Simulation summary

According to HSE06, Ba2CaZr3O9 (Cmmm) (on the lattice of Ba2CaTi3O9) has a calculated smallest valence-to-conduction band gap at the same k-point of 5.070 eV. According to PBE, La2FeIn6Sn2 (P4/mmm, #123) has a maximum site-projected spin moment of 2.180 μB. According to PBEsol, TaCrAlC (P-3m1, #164) has a DOS within ~0.2 eV of E_F of 0.479 states/eV per atom. According to LDA, Bi2FeAlO6 (R3) (remark: not the ground state; doubtful: it includes the strain energy of another functional's geometry) has a formation energy per atom of -1.81 eV per atom. At the rev-vdW-DF2 level, ScInAl2N4 (Imma, #74) (Imma order with 46% unlike pairs) (remark: doubtful: it includes the strain energy of another functional's geometry) shows a formation energy per atom of -1.11 eV per atom. At the SevenNet-0 (machine-learned potential) level, NaMg4Sc (F-43m, #216) shows a Hill shear modulus of 13.69 GPa, a Hill Young's modulus E_H of 36.40 GPa, an elastic constant C11 of 53.09 GPa, an elastic constant C12 of 26.77 GPa, an elastic constant C44 of 14.05 GPa and a polycrystalline Poisson's ratio ν (Hill average) of 0.329. At the PBE+D3 level, MgZnO2 (P3m1, #156) (P3m1 order with 17% unlike pairs) (remark: doubtful: it includes the strain energy of another functional's geometry) shows a formation energy per atom of -2.11 eV per atom. At the r²SCAN+rVV10 level, ZrSSe (P2/m, #10) shows a calculated E_gap of 0.72 eV. In experiments on ZrSSe (alloy, P-3m1), the band gap is 1.32 eV (optical absorption). According to PBEsol, In5PAs4 (R3m, #160) (remark: without LO-TO splitting) has a highest phonon wavenumber at q = 0 (without LO–TO splitting) of 307 cm^-1. According to PBE+D3(BJ), AgCuAs2S2 (Pmn21) (+0.5% biaxial strain in the (001) plane) has a DOS within ~0.4 eV of E_F of 0.098 states/eV per atom. According to PBE, ZrCrSi2 (Immm) has an average volume per atom of 14.9 Å3/atom. At the PBEsol level, Ac2ZnPb (Fm-3m, #225) shows a formation energy per atom of -0.36 eV per atom. According to PBE+D3(BJ), HgZnS2 (R3m, #160) has a calculated E_gap of 0.38 eV. According to SevenNet-0 (machine-learned potential), HfZr2GeO8 (Amm2, #38) has a formation energy per atom of -2.86 eV per atom. At the SevenNet-0 (machine-learned potential) level, FeNiSi2 (P21) (+2% uniaxial strain along [100]) shows an E(ε) − E(0) of 1.666 meV per atom and an applied uniaxial stress (σ > 0 for tension) of 2.391 GPa. According to r²SCAN+D3(BJ)-ATM, PNbO4 (Cmcm, #63) (remark: without LO-TO splitting) has a highest phonon wavenumber at q = 0 (without LO–TO splitting) of 1069 cm^-1.